Computed values

Fe8Co2GaSn (space group I4/mmm) | r2SCAN+rVV10 (remark: doubtful: it includes the strain energy of another functional's geometry) | heat of formation: 0.0 eV per atom
Hf₃Zn₂In (space group P4/mmm) | PBEsol+SOC | calculated E_g: 0.0 eV
potassium tellurate(VI) (K₂TeO₄) (space group I4/mmm) | DFT-r2SCAN | atomic volume: 15 Å3/atom; vs experiment: K2TeO4 (Pnma): volume 18.52 Å³/atom (diffraction)
In₃GaP₃Bi (space group Pmm2) | DFT-r2SCAN (remark: without LO-TO splitting) | maximum zone-center phonon frequency (no LO-TO splitting): 329 cm-1
Bi2O2Se (space group I4/mmm) | mBEEF | calculated E_g: 0.8 eV
Ba₃Sr₄O₇ (space group Immm), -2.4% uniaxial strain along [001] | DFT-r2SCAN | ΔE vs. the undeformed cell: 4.080 meV per atom | uniaxial normal stress (compression negative): -2.886 GPa
Sn₂Ge₃S₂Te₃ (space group Cm) | DFT-HSE06 | calculated E_g: 0.8 eV
YScAg (space group I4mm) | DFT-HSE06 | heat of formation: -0.2 eV per atom
stannite Cu₂HgSnSe₄ | GAM | lowest ω_opt(Γ) (< 0 if imaginary): 36.96 cm-1
Fe₃InSn₂ (space group P6/mmm) | DFT-PBEsol (remark: not the ground state) | bulk elastic modulus: 118 GPa
InS (space group Pnnm), +0.8% biaxial strain in the (001) plane | DFT-PBEsol (remark: doubtful: it relaxed to a cell whose proportions differ from the given one's by over 8%) | atomic volume: 23 Å3/atom; vs experiment: unstrained InS (Pnnm): volume 23.29 Å³/atom (diffraction)
CsKRbIrH₆ (space group F-43m) | r2SCAN+SOC | heat of formation: -0.4 eV per atom
CsICl₆ (space group R-3m) | DFT-PBEsol | atomic volume: 32 Å3/atom
TiRh2 (space group Cmmm), -0.5% biaxial strain in the (001) plane | DFT-r2SCAN | first-shell Rh bond distance (max.): 2.843 Å | out-of-plane strain ε_⊥ for the (001) orientation: 0.514 %
KRb₃Pd₂O₄ (space group Cm) | DFT-r2SCAN | ω_max(Γ) of the simulation cell: 519.3 cm-1 | energy of mixing ΔE_mix (reference states: Rb₂PdO₂ and K₂PdO₂, both in space group Immm): 4.666 meV per atom
Pd3InSnSe2 (space group R-3m) | DFT-PBEsol | calculated E_g: 0.0 eV
InAl₅As₃Sb₃ (space group P3m1) | DFT (LDA) | calculated E_g: 0.3 eV
MgZrPd2 (space group P4/mmm) | SevenNet-l3i5 (machine-learned potential) | elastic stiffness coefficient c44: 32.53 GPa | ν (Hill average): 0.426
Al2BP2As (space group I-4m2), -1.6% biaxial strain in the (001) plane | DFT-PBEsol | atomic volume: 18 Å3/atom
Cr₂Mn₃Al (space group P4/mmm), +3% biaxial strain in the (001) plane | DFT-HSE06 | calculated E_g: 0.0 eV
PdZn₃ (space group P6₃/mmc) | DFT (LDA) | D(E) averaged from about 0.2 eV below to about 0.2 eV above E_F: 0.291 states/eV per atom
Ag₅Si (space group P-62m) | HISS+SOC | D(E) averaged from about 0.2 eV below to about 0.2 eV above E_F: 0.270 states/eV per atom
BaAg2GeSSe3 (space group P1), +2% uniaxial strain along [100] | DFT-HSE06 | calculated E_g: 1.2 eV
SrP₆ (space group Fddd) | DFT-PBEsol (remark: without LO-TO splitting) | maximum zone-center phonon frequency (no LO-TO splitting): 434 cm-1